Zn₂Hg₂SeS₃ [P1]
functional: DD-r2SCANH
theoretical band gap: 1.8 eV

K₂LiScI₂Br₄ [I4/m]
functional: DFT (LDA)
theoretical band gap: 2.7 eV

Mg₂ThS₄ [Cmmm]
functional: DFT-HSE06
theoretical band gap: 3.1 eV

YRhTe [F4̄3m]
functional: DFT-HSE06
theoretical band gap: 0.9 eV

Na2PtP2 [Cmcm]
functional: DFT-HSE06
theoretical band gap: 0.0 eV

Mg₄RhCu [I422], shear strain of +2.25% between the [110] and [001] directions
functional: DFT-PBEsol
theoretical band gap: 0.0 eV

Hf3Ge3N8 [R-3m], -3% biaxial strain in the (11-20) plane
functional: WC
theoretical band gap: 1.1 eV

Hf₃SnO₈ [P2]
functional: DFT-HSE06
theoretical band gap: 5.5 eV

Hf₄TiS₆Se₄ [P3m1]
functional: DFT (LDA)
theoretical band gap: 0.1 eV

Y₂NiCu [Amm2]
functional: DFT (LDA)
theoretical band gap: 0.0 eV

YInGa₂N₄ [I4̄]
functional: evGW0@r2SCAN
theoretical band gap: 2.3 eV

MgBiAsO₄ [Cm]
functional: DFT-PBEsol
theoretical band gap: 2.2 eV

zincblende ZnTe
functional: DD-RSH-CAM
theoretical band gap: 2.6 eV
measured: band gap = 2.25 eV (zinc blende)

BeTe [F4̄3m], under biaxial strain of +1% in the (111) plane
functional: TM
theoretical band gap: 1.9 eV
measured: unstrained BeTe (zincblende, F-43m): band gap = 2.7 eV

OsHCl6 [C2/m], at 2 GPa
functional: r2SCAN+SOC
theoretical band gap: 0.6 eV

AgCuSn2 [P4/mmm]
functional: DFT-HSE06
theoretical band gap: 0.0 eV

CoIr₃Sb₄Te₄ [R3], +2.4% biaxial (0001) strain at constant perpendicular cell length
functional: DFT-HSE06
theoretical band gap: 1.1 eV

Rb₃LaBr₆ [R3̄]
functional: DFT-HSE06
theoretical band gap: 5.7 eV

AlGa₃S₆ [P1]
functional: WC
theoretical band gap: 1.8 eV

tetragonal scheelite BiVO₄, under biaxial strain of +1% in the (001) plane
functional: GW (G0W0@PBEsol)
theoretical band gap: 3.6 eV

PtSeBr2 [P21/m], on the lattice of PtTeBr2
functional: DFT-HSE06
theoretical band gap: 1.9 eV

MgSnO₂ [I4mm], under biaxial strain of +1% in the (100) plane
functional: MS2
theoretical band gap: 2.1 eV

Rh₂PtNiAl₄ [R3̄m], shear strain of +1.5% between the [11̄00] and [0001] directions
functional: DFT (LDA)
theoretical band gap: 0.0 eV

MnFeAl2 [P4/mmm], +1% biaxial strain in the (100) plane
functional: DFT-HSE06
theoretical band gap: 0.0 eV

InGaPAs [Pmc2₁]
functional: DFT-HSE06
theoretical band gap: 1.4 eV

Ga2B2P3Sb [R3m]
functional: DFT (LDA)
theoretical band gap: 0.6 eV

Y₆Al₂C [Fm3̄m], with the lattice vectors of Y₆Al₂O
functional: DFT-HSE06
theoretical band gap: 0.0 eV

WIr3O8 [R-3]
functional: DFT-HSE06
theoretical band gap: 0.0 eV

MnP-type NiSi, uniaxial strain ε = +0.75% along [010]
functional: DFT-HSE06
theoretical band gap: 0.0 eV
measured: unstrained NiSi (Pnma): band gap = 0 eV (a metal, no gap)

Mg3Se2Te [I-4m2]
functional: SCAN
theoretical band gap: 2.6 eV

MgAg2TiSe4 [I-4], +2.25% shear strain between [110] and [001]
functional: DFT-PBEsol
theoretical band gap: 1.0 eV

Ta₂RuRh [Fm3̄m]
functional: DFT-HSE06
theoretical band gap: 0.0 eV